Computed values

With GGA-PBEsol, we obtain for monoclinic Li2CrOBr5 (Cm) (remark: doubtful) a hole mass (harmonic mean over directions) of 1.692 m_e.
With rev-vdW-DF2, we obtain for tetragonal Ta3In (P4/mmm) ((100) in-plane biaxial strain of +2.4%) (remark: without LO-TO splitting) a highest zone-center phonon of 173 cm⁻¹.
Calculations on tetragonal LiBa4CuC2O10 (I-42m) with r²SCAN (remark: without LO-TO splitting) yield a highest zone-center phonon of 1457 cm⁻¹.
Calculations on trigonal tantalum dioxide (TaO2) (P-3m1) with HSE06+D3(BJ) (remark: without LO-TO splitting) yield a highest zone-center phonon of 636 cm⁻¹.
Calculations on hexagonal CaCuP (P63/mmc) with HSE (remark: doubtful) yield a computed band gap of 0.68 eV. Measurements on CaCuP (hexagonal, planar Cu-P sheets, P63/mmc) find a band gap of 0.9 eV (film, optical transmission and reflection).
Calculations on L12 Ni3Ge ((111) in-plane biaxial strain of -1.5%) with CHGNet 0.3.0 (machine-learned potential) yield a lowest optical phonon at the zone centre (negative if imaginary) of 14.42 cm⁻¹.
Calculations on antifluorite magnesium germanide (Fm-3m) with GGA-PBEsol yield a volume of 21.4 Å³ per atom.
Calculations on orthorhombic B5P2As2Sb (Imm2) with GGA-PBEsol yield a bulk modulus of 141 GPa.
Calculations on rhombohedral LaCoAl4Ge2 (R-3m) with SevenNet-l3i5 (machine-learned potential) yield a formation energy of -0.51 eV per atom.
With HSE, we obtain for cubic Ba2RuZnO6 (Fm-3m) (+2% uniaxial strain parallel to [111]) (remark: not the ground state) a magnetic moment of 0.20 μB per atom.
With WC, we obtain for Mn2Ge (P63/mmc) (-1% biaxial strain in the (0001) plane) a density of states within about 0.2 eV of the Fermi level of 0.964 states/eV per atom, a spin polarisation near the Fermi level of -28.31 % and a largest spin moment on one atom of 2.544 μB.
Calculations on tetragonal TiPtHg (P4/nmm) with vdW-DF2 (remark: doubtful: it relaxed to a cell whose proportions differ from the given one's by over 8%) yield a density of states within about 0.2 eV of the Fermi level of 0.834 states/eV per atom.
Calculations on rhombohedral Cd2HgO3 (R-3m) with SevenNet-0 (machine-learned potential) yield a shear modulus (Hill average) of 16.14 GPa, a Young's modulus (Hill average) of 45.87 GPa, an elastic constant C11 of 117.1 GPa, an elastic constant C12 of 66.10 GPa, an elastic constant C13 of 80.74 GPa and an elastic constant C33 of 224.8 GPa.
With SevenNet-l3i5 (machine-learned potential), we obtain for tetragonal Mo2NbIr (P42/mmc) a volume of 16.2 Å³ per atom.
With r²SCAN, we obtain for rhombohedral KIBr2 (R-3m) (remark: doubtful: two programs disagree under PBEsol) a lattice constant c of 12.99 Å.
With PET-MAD-S 1.6+D3(BJ) (machine-learned potential), we obtain for tetragonal Ga2SiSe (I-42d) a volume of 22.8 Å³ per atom.